Compound & Symmetry & Case & Method & Remark & Result & observed \\
\hline
Ni₂BaSi₂O₇ & #139 & - & PBEsol+DMFT & not the ground state & largest screened d-shell local moment in the paramagnetic phase 1.868 Bohr magnetons; instantaneous d-shell moment (maximum over sites) 1.902 Bohr magnetons & - \\
3R-NbSe₂ & - & - & vdW-DF3-opt2 & - & V/N 21.7 Å³/atom & volume = 21.62 Å³/atom (diffraction) \\
PbAl₂Fe₃ & #187 & - & DFT-PBEsol & - & lowest optical phonon frequency at Γ (imaginary shown as negative) 108.3 1/cm & - \\
CuRhTi & #15 & - & MACE-MPA-0 (machine-learned potential) & - & K0 172 GPa & - \\
Zn₃Hg₂MgSe₆ & #156 & - & r2SCAN+D4 & - & theoretical band gap 0.64 eV & - \\
Al₂La₂S & #166 & - & DFT-PBEsol & - & V/N 24.6 Å³/atom & - \\
PbCuTi₂ & #123 & - & AM05 & - & lowest optical phonon frequency at Γ (imaginary shown as negative) 105.4 1/cm & - \\
AlAgTe₂ & #31 & +1.6% (100) biaxial strain & DFT-r2SCAN & - & lowest optical phonon frequency at Γ (imaginary shown as negative) 23.25 1/cm & - \\
InZnLuY & #139 & - & rVV10 & doubtful: it includes the strain energy of another functional's geometry & energy of mixing ΔE_mix (reference states: Y₂ZnIn and Lu₂ZnIn, both in space group P4/mmm) 0.408 meV per atom & - \\
YScN₂ & #99 & - & DFT-HSE06 & - & density ρ 5.157 g/cm^3; average nearest-neighbor distance ⟨dNN⟩ 2.264 angstrom; unit-cell parameter a 3.337 angstrom; unit-cell parameter c 14.05 angstrom; average of the 6 shortest interatomic distances from the Y site 2.378 angstrom & - \\
ordered In₀.₈Ga₀.₂P₀.₄Sb₀.₆ & #160 & - & DFT-r2SCAN & without LO-TO splitting & highest-frequency Γ mode without LO–TO splitting 336 1/cm & - \\
InSc₂YN₄ & #99 & - & PET-OMAD-S+D3(BJ) (machine-learned potential) & - & GH 128.2 GPa; Hill-averaged Young's modulus 314.7 GPa; elastic tensor component C11 385.9 GPa; elastic tensor component C12 91.14 GPa; elastic tensor component C13 108.6 GPa; elastic tensor component C33 340.2 GPa & - \\
ZrTe2S6 & C2/m & -1% biaxial strain in the (001) plane & PET-OMat-S+D3(BJ) (machine-learned potential) & without LO-TO splitting & highest-frequency Γ mode without LO–TO splitting 312 1/cm & - \\
Ir₃RuO₈ & #148 & - & DFT-PBEsol & without LO-TO splitting & highest-frequency Γ mode without LO–TO splitting 692 1/cm & - \\
CoMn & #51 & -0.5% (001) biaxial strain & DFT-HSE06 & - & V/N 9.8 Å³/atom & - \\
LaYS2 & P4/mmm & - & DFT-HSE06 & - & V/N 23.1 Å³/atom & - \\
NaCl-type MgSe & - & -1.5% [111] uniaxial strain & HSE06+BSE & - & refractive index at 589 nm including excitonic effects 2.769 & unstrained MgSe (rock salt, Fm-3m): refractive index = 2.44 (at 589 nm) \\
Al₃Os₄Si & #123 & - & DFT-HSE06 & - & lowest optical phonon frequency at Γ (imaginary shown as negative) 71.58 1/cm & - \\
HgAg₂SiSeTe₃ & #8 & - & DFT-HSE06 & - & formation energy per atom -0.24 eV atom⁻¹ & - \\
Hf3TiO8 & C2/m & - & DFT-r2SCAN & - & lowest optical phonon frequency at Γ (imaginary shown as negative) 74.08 1/cm & - \\
fct PtCo & - & - & v2-sregTM & - & total magnetic moment per atom 1.13 μB per atom & net moment = 1.2 μB/atom \\
Li2BaP2 & I4/mmm & - & SCAN+rVV10 & - & V/N 19.7 Å³/atom & - \\
CsAgPo & P4/nmm & - & DFT (LDA) & - & formation energy per atom -0.49 eV atom⁻¹ & - \\
Mg5O2Te3 & I-4m2 & - & r2SCAN+D4 & - & lowest optical phonon frequency at Γ (imaginary shown as negative) 20.06 1/cm; ε∞ (isotropic average) 4.927; n_avg (long-wavelength limit, mean over directions) 2.220; optical birefringence (extraordinary minus ordinary) 0.066 & - \\
GaSrB₂S₂O₄ & #2 & - & DFT-PBEsol & - & V/N 13.6 Å³/atom & - \\
ordered SnSe₀.₅S₁.₅ & #166 & -1.2% (0001) biaxial strain & MACE-MPA-0 (machine-learned potential) & - & V/N 24.3 Å³/atom & - \\
Mg4ZnSe2Te3 & R3m & - & DFT-r2SCAN & without LO-TO splitting & highest-frequency Γ mode without LO–TO splitting 319 1/cm & - \\
CaLaAuNi & Amm2 & - & DFT-r2SCAN & - & V/N 24.6 Å³/atom & - \\
BaCoAsO6 & P312 & on the lattice of BaRhAsO6 & DFT-r2SCAN & - & largest on-site spin moment 1.442 Bohr magnetons & - \\
MoZrTi₆C₄ & #160 & - & DFT-HSE06 & - & density of states N(E) averaged over approximately EF ± 0.4 eV 0.474 states/eV per atom & - \\
Al₄W₂Nb₅Ti & #107 & sheared by +3.6% between the [110] and [001] axes & MACE-MPA-0 (machine-learned potential) & - & shearing stress 2.818 GPa & - \\
ordered BaHf₀.₅Zr₀.₅P₂ & #10 & - & DFT-PBEsol & - & formation energy per atom -1.18 eV atom⁻¹ & - \\